Computed values

[PBEsol] In2AlP3 (I-4m2): elastic stiffness c33 = 102.0 GPa, elastic stiffness c44 = 47.25 GPa, VRH Poisson's ratio = 0.288, empirically estimated Vickers hardness = 5.438 GPa, aggregate compressional wave velocity V_P = 5.436 km s⁻¹, polycrystalline shear wave velocity = 2.964 km s⁻¹
[MACE-MPA-0 (machine-learned potential)] AlBi2O6Ti (R3, #146): Hill-averaged shear modulus G_H = 42.54 GPa, Young's modulus (Voigt–Reuss–Hill average) = 113.5 GPa, elastic stiffness c11 = 210.2 GPa, elastic stiffness c12 = 121.5 GPa, elastic stiffness c13 = 63.23 GPa, elastic stiffness c33 = 148.1 GPa
[PBE0@PBE] GeMgO3 (C2/c, #15): calculated bandgap energy = 5.45 eV [experiment: GeMgO3 (Pbca): optical gap 5.68 eV (polycrystal, 295 K, diffuse reflectance)]
[AM05] LaSc2 (Fd-3m, #227): density of states within about 0.2 eV of the Fermi energy = 3.512 states/eV per atom